First-principles data

Crystal; Space group; Case; expt.; Method; Volume [Å³ per atom]
MnCo; R-3m; -; -; r²SCAN; 12.2
Cs₂NiSnCl₆; P-6m2, #187; -; -; r²SCAN+rVV10; 28.8
Nb3Ni4Sb4; Pmm2; no spin; -; r²SCAN; 18.9
YbTiGe; P4/nmm; -; -; r²SCAN; 21.1
Ba₂SrWO₆; R-3, #148; -; -; r²SCAN+rVV10; 15.7
K₅CuO₂S; P4/mmm, #123; -; -; r²SCAN+rVV10; 25.9
scandium oxysulfide; P6₃/mmc, #194; -; volume = 13.43 Å³/atom (diffraction); GGA-PBE; 13.7
indium fluoride; R-3c, #167; -; volume = 15.19 Å³/atom (diffraction); HSE06; 16.5
NbMnH3; Cmcm; -; -; r²SCAN; 7.6
ScWBe₂B₂; P-3m1, #164; -; -; r²SCAN; 10.2
GdAlF6; Fm-3m; -; -; GGA-PBE; 16.7
ThNi₃Pt₂; Amm2, #38; -; -; r²SCAN; 15.7